Simulation summary

We ran DFT (PBE) on B1 strontium sulfide and found that its cell volume per atom is 27.8 Å³/atom. When it is measured, the volume is 27.14 Å³/atom (diffraction). When Sr2TiNbO6 [P4/mmm] is calculated with DFT (PBE), the cell volume per atom is 12.8 Å³/atom. We ran PET-OMat-S (machine-learned potential) on Cs2AgBiIBr5 [I4mm] (at 2 GPa) and found that its cell volume per atom is 36.2 Å³/atom. When α-cadmium sulfate (+3% biaxial strain in the (001) plane) is calculated with AM05, the cell volume per atom is 12.8 Å³/atom. Experimentally, unstrained CdSO4 (Pmn21) has a volume of 12.12 Å³/atom (diffraction).